With BEEF-vdW, we obtain for orthorhombic CaAg2 in No. 74 (-3% biaxial strain in the (010) plane) an electronic DOS in a window of about ±0.2 eV centered on the Fermi energy of 0.400 states/eV per atom, a strain energy of 14.76 meV per atom and an average in-plane stress (tensile positive) of -3.336 GPa.

With DFT-LDA, we obtain for gamma-titanium aluminide in No. 123 a volume per atom of 15.3 Å3/atom.

Calculations on tetragonal HgPbS2 in No. 115 with GLLB-SC (remark: doubtful) yield a hole effective mass (harmonic mean over directions) of 0.976 m₀.

With DFT (PBEsol), we obtain for rhombohedral Na3TeO3F3 in No. 146 a lowest optical phonon frequency at Γ (imaginary shown as negative) of 123.2 cm^-1.

Calculations on Hf2PdPt3 in P4mm (on the lattice of Hf2PdAu3) with AM05 yield an electronic DOS in a window of about ±0.2 eV centered on the Fermi energy of 0.560 states/eV per atom.

Calculations on monoclinic Rb2PbCd2Te4 in No. 12 with DFT (r2SCAN) (remark: doubtful) yield an average electron effective mass of 0.38 m₀.

With HSE06@PBE, we obtain for tetragonal InBN2 in No. 115 (at 1.5 GPa) a calculated Eg (direct) of 1.983 eV.

With DFT (PBEsol), we obtain for VFeCoGe in F-43m an electronic DOS in a window of about ±0.2 eV centered on the Fermi energy of 0.533 states/eV per atom, a mean Fermi velocity ⟨vF⟩ of 1.900 10⁵ m/s, a spin polarization near the Fermi level of 83.37 % and a maximum spin magnetic moment on a single atom of 1.061 μ_B.

With PET-OMat-S (machine-learned potential), we obtain for Au8SnSi in P-42m a volume per atom of 20.2 Å3/atom.

Calculations on cubic Ca2AgGa in No. 225 with SevenNet-0 (machine-learned potential) yield an enthalpy of formation of -0.40 eV/atom.

With DFT (PBEsol), we obtain for MgCdZn3O5 in R3m a calculated Eg (direct) of 0.496 eV.

With PET-OMat-S (machine-learned potential), we obtain for rhombohedral LaPd2Ga in No. 166 an enthalpy of formation of -0.84 eV/atom.

Calculations on orthorhombic AuC2N3 in No. 63 with MS1 (remark: doubtful) yield a hole effective mass (harmonic mean over directions) of 0.621 m₀.

With DFT-LDA, we obtain for monoclinic MgCd2PbSSe3 in No. 6 a volume per atom of 26.4 Å3/atom.

With MACE-MPA-0 (machine-learned potential), we obtain for trigonal Mg2CdZn3S6 in No. 156 a lowest optical phonon frequency at Γ (imaginary shown as negative) of -48.99 cm^-1.

With SevenNet-l3i5 (machine-learned potential), we obtain for orthorhombic CuAuSn8 in No. 21 a Voigt–Reuss–Hill shear modulus of 8.16 GPa, an E_VRH of 23.18 GPa, a Poisson's ratio νH in the Hill approximation of 0.419, a longitudinal sound velocity vl (polycrystalline) of 2.731 km s⁻¹, a polycrystalline transverse sound velocity of 1.017 km s⁻¹ and a ΘD (elastic) of 116.8 K.

With DFT (PBEsol), we obtain for tetragonal Ti2Ru4AgAl3 in No. 99 a volume per atom of 14.1 Å3/atom.

Calculations on rhombohedral Ga4BAs5 in No. 160 (+1% uniaxial strain along [11-20]) with hybrid DFT (HSE06) yield a volume per atom of 21.2 Å3/atom.

With r2SCAN+rVV10, we obtain for orthorhombic ScGaAl3As5 in No. 44 an enthalpy of formation of -0.64 eV/atom.

Calculations on alpha-PbO2 in Pbcn with DFT (r2SCAN) yield a volume per atom of 13.7 Å3/atom. As measured, it has a volume of 13.49 Å³/atom (diffraction).

With PET-OMat-S (machine-learned potential), we obtain for Zr4SiGe in Imma a Voigt–Reuss–Hill shear modulus of 41.92 GPa, an E_VRH of 111.7 GPa, a Poisson's ratio νH in the Hill approximation of 0.332, a longitudinal sound velocity vl (polycrystalline) of 5.091 km s⁻¹, a polycrystalline transverse sound velocity of 2.551 km s⁻¹ and a ΘD (elastic) of 313.8 K.

Calculations on tetragonal In2SbBi in No. 122 with DFT (r2SCAN) (remark: without LO-TO splitting) yield a top zone-centre optical mode of 170 cm^-1.

With DFT (r2SCAN), we obtain for Na2SiP2 in Ibam (remark: without LO-TO splitting) a top zone-centre optical mode of 502 cm^-1.

With HSE06+D3(BJ), we obtain for 2H-WSe2 in P63/mmc (+1.5% biaxial strain in the (0001) plane) a calculated energy gap of 1.39 eV. Experimentally, unstrained WSe2 (layer-type, P63/mmc) has a band gap of 1.2 eV.